## Sr2TlInCl6 (strontium thallium indium chloride) in R3
GW (G₀W₀@PBE) results
calculated Eg: 5.72 eV

## W2TaCN2 in Cm
DFT-PBEsol results
formation energy from the elements: -0.66 eV per atom

## intermetallic Zn3GaAl in P6_3mc
r2SCAN+D3(BJ) results
remark: doubtful: the k-mesh, or the interpolation on it, may be too coarse
near-Fermi-level density of states (DOS, window half-width ≈ 0.2 eV): 0.205 states/eV per atom

## MgY2Cu in P4mm, on the lattice of MgY2Ag
vdW-DF results
calculated Eg: 0.00 eV

## PtNi3Si2 (platinum nickel silicide) in P4mm
hybrid DFT (HSE06) results
V/N: 11.9 Å³ per atom

## BeZnS2 in P-4m2, -1.5% biaxial strain in the (001) plane
PBEsol on HSE06 bands + SOC results
direction-averaged μe at 300 K: 154.3 cm²/(V s)
mean electron mobility in the plane of strain at 300 K: 123.9 cm²/(V s)
electron mobility perpendicular to the strained plane at 300 K: 215.3 cm²/(V s)
orientation-averaged mobility of holes at 300 K: 83.47 cm²/(V s)
mean μp within the strained plane at T = 300 K: 82.49 cm²/(V s)
hole mobility μh normal to the plane of strain at 300 K: 85.41 cm²/(V s)

## HfSe2I2 in C2/m
GAM results
remark: doubtful: it includes the strain energy of another functional's geometry
formation energy from the elements: -0.64 eV per atom

## Ag2GeSiSe4 in Fmm2
DFT-PBEsol results
conduction-band effective mass: 0.28 m_e

## BaO (barium oxide) in P4_2/mnm
DFT-PBEsol results
frequency of the lowest Γ-point optical mode (negative values denote imaginary frequencies): 28.38 1/cm

## intermetallic CuPt3Al8 in Pm-3m
MACE-MPA-0 (machine-learned potential) results
V/N: 17.1 Å³ per atom

## intermetallic MgYPdAg in F-43m
DFT-PBEsol results
near-Fermi-level density of states (DOS, window half-width ≈ 0.2 eV): 0.628 states/eV per atom
average vF: 6.062 10⁵ m/s
Hill shear modulus: 20.70 GPa
Young's modulus (Voigt–Reuss–Hill average): 57.50 GPa
elastic constant C11: 113.5 GPa
elastic constant C12: 72.42 GPa

## SrScSb (strontium scandium antimonide) in P4/nmm
DFT (r2SCAN) results
remark: doubtful
room-temperature resistivity: 118.4 μΩ cm

## intermetallic TaCu3 in P4/mmm
DFT (r2SCAN) results
V/N: 13.5 Å³ per atom

## ordered Sc0.5In0.5N in P4/nmm
PET-OMat-S (machine-learned potential) results
V/N: 12.3 Å³ per atom

## SrAl2Se4 in P4/nbm
DFT (r2SCAN) results
formation energy from the elements: -1.48 eV per atom

## hcp Rh in P6_3/mmc, at 4 GPa
DFT-PBEsol results
near-Fermi-level density of states (DOS, window half-width ≈ 0.2 eV): 1.593 states/eV per atom
Drude plasma energy ħω_p averaged over directions: 8.583 eV
ħω_p,ab: 8.034 eV
ħω_p,c: 9.588 eV
direction-averaged resistivity scaling figure of merit (ρ0λ): 3.634 10⁻¹⁶ Ω m²
resistivity–mean free path product in the basal plane: 4.480 10⁻¹⁶ Ω m²
expt.: Rh (Fm-3m): product of resistivity and mean free path 4.5 10⁻¹⁶ Ω m² (film, by Fuchs' model, Fuchs-Sondheimer fit of resistivity against thickness); Rh (Fm-3m) at ambient pressure: plasma energy 5.19 eV (from infrared Drude fit, optical), plasma energy 4.16 eV (from infrared Drude fit, optical)

## Ta6NiPt in Pm-3
RPA@r2SCAN results
formation energy from the elements: -0.22 eV per atom

## NaAu3HfTe4 in P-43m
SCAN results
conduction-band effective mass: 0.10 m_e

## Zn3Ca2Se3TeS in Cm
PET-OMat-S (machine-learned potential) results
V/N: 26.4 Å³ per atom

## KRhF6 (potassium rhodium fluoride) in R-3, at 10 GPa
hybrid DFT (HSE06) results
V/N: 11.8 Å³ per atom

## CdSbBr in P21/m
PET-OMAD-S+D3(BJ) (machine-learned potential) results
ν_VRH: 0.294

## B4N2PAs in P3m1
GFN1-xTB (tight binding) results
Hill shear modulus: 152.5 GPa
Young's modulus (Voigt–Reuss–Hill average): 368.9 GPa
elastic constant C11: 399.6 GPa
elastic constant C12: 104.9 GPa
elastic constant C13: 79.33 GPa

## ZrPtGe (zirconium platinum germanide) in P6_3mc
DFT-PBEsol results
formation energy from the elements: -1.01 eV per atom

## Al4NP2As in P-4m2
DFT (LDA) results
remark: without LO-TO splitting
highest Γ-point phonon frequency: 523 1/cm